{"formula": "fluorite-type LaH2", "sg": "Fm-3m, No. 225", "case": "uniaxial ε_[001] = +1.5%, ε_⊥ = 0", "xc": "DFT (PBE)", "calculated band-gap energy [eV]": 0.00, "experiment": "unstrained LaH2 (Fm-3m): band gap 0 eV (a metal, no gap)"}
{"formula": "Ba3Mg2HgB3O9F3", "sg": "R3", "xc": "DFT (PBE)", "calculated band-gap energy [eV]": 2.73}
{"formula": "MnCoPdNi", "sg": "Pmm2, No. 25", "case": "biaxially strained by -2% in the (001) plane", "xc": "DFT-LDA", "calculated band-gap energy [eV]": 0.00}
{"formula": "TaSbO5", "sg": "Pm, No. 6", "xc": "GW (G0W0@PBE)", "calculated band-gap energy [eV]": 2.61}
{"formula": "NaAsSeTe", "sg": "P3m1", "case": "on the lattice of NaSbSeTe", "xc": "HSE06 hybrid DFT", "calculated band-gap energy [eV]": 0.71}
{"formula": "K2Mn2O3", "sg": "P2_1/c, No. 14", "case": "under biaxial strain of -2.25% in the (100) plane, other dimensions fixed", "xc": "DFT-LDA", "calculated band-gap energy [eV]": 0.00}
{"formula": "PbSnCTe", "sg": "R3m", "case": "+3% uniaxial strain along [11-20], other dimensions held", "xc": "rev-vdW-DF2", "calculated band-gap energy [eV]": 0.00}
{"formula": "Al2AsP", "sg": "R3m", "xc": "HSE06@PBE", "calculated band-gap energy [eV]": 2.05}
{"formula": "InSbSe2Te", "case": "2D form, same cell size and shape as BiSbSe2Te", "xc": "HSE06 hybrid DFT", "calculated band-gap energy [eV]": 1.15}
{"formula": "Cu2InAlO4", "sg": "C2/m, No. 12", "case": "uniaxial ε_[100] = +1%, ε_⊥ = 0", "xc": "DFT (PBE)", "calculated band-gap energy [eV]": 0.92}
{"formula": "Cu4ClI3", "sg": "Cm", "case": "at 0.5 GPa", "xc": "HSE06+D3(BJ)", "calculated band-gap energy [eV]": 2.31}
{"formula": "Mg2CdHgTe4", "sg": "Cm, No. 8", "case": "under biaxial strain of +2% in the (010) plane, other dimensions fixed", "xc": "GLLB-SC", "calculated band-gap energy [eV]": 1.59}
{"formula": "W2Mo", "sg": "Fmmm", "case": "+1.5% uniaxial strain along [010], other dimensions held", "xc": "SCAN", "calculated band-gap energy [eV]": 0.00}
{"formula": "In4Te2SeS", "sg": "Pm, No. 6", "xc": "DFT-LDA", "calculated band-gap energy [eV]": 0.62}
{"formula": "Si2GeSn", "sg": "P3m1", "case": "+1.6% biaxial strain in the (11-20) plane", "xc": "RPBE", "calculated band-gap energy [eV]": 0.00}
{"formula": "CdGeSb2Se5", "sg": "P3m1", "xc": "rev-vdW-DF2", "calculated band-gap energy [eV]": 0.22}
{"formula": "Ge2STe", "sg": "Cm, No. 8", "case": "biaxially strained by -3% in the (100) plane", "xc": "HSE06@PBE", "calculated band-gap energy [eV]": 0.21}
{"formula": "YIn2Al2N5", "sg": "Cm, No. 8", "case": "uniaxially strained by +2% along [010]", "xc": "mBJ", "calculated band-gap energy [eV]": 2.22}
{"formula": "GeSi2", "sg": "C2/m, No. 12", "case": "uniaxially strained by +3% along [100]", "xc": "DFT-LDA", "calculated band-gap energy [eV]": 0.24}
{"formula": "Ba3ICl5", "case": "2D form", "xc": "DFT (PBEsol)", "calculated band-gap energy [eV]": 4.95}
{"formula": "ε-FeSi-type NiSi", "xc": "optB88-vdW", "calculated band-gap energy [eV]": 0.00, "experiment": "NiSi (Pnma): band gap 0 eV (a metal, no gap)"}
{"formula": "WSSe", "sg": "P-6m2, No. 187", "xc": "r²SCAN+rVV10", "calculated band-gap energy [eV]": 0.93, "experiment": "WSSe (P3m1): optical gap 1.84 eV (film, 1 layer, photoluminescence band centre)"}
{"formula": "zinc-blende GaN", "case": "biaxially strained by +1% in the (001) plane", "xc": "LDA (VWN)", "calculated band-gap energy [eV]": 1.66, "experiment": "unstrained GaN (cubic, F-43m): band gap 3.23 eV (300 K)"}
{"formula": "Ti3N2O3", "sg": "Cmc21", "case": "+2.4% biaxial strain in the (001) plane", "xc": "DFT (PBEsol)", "calculated band-gap energy [eV]": 1.70}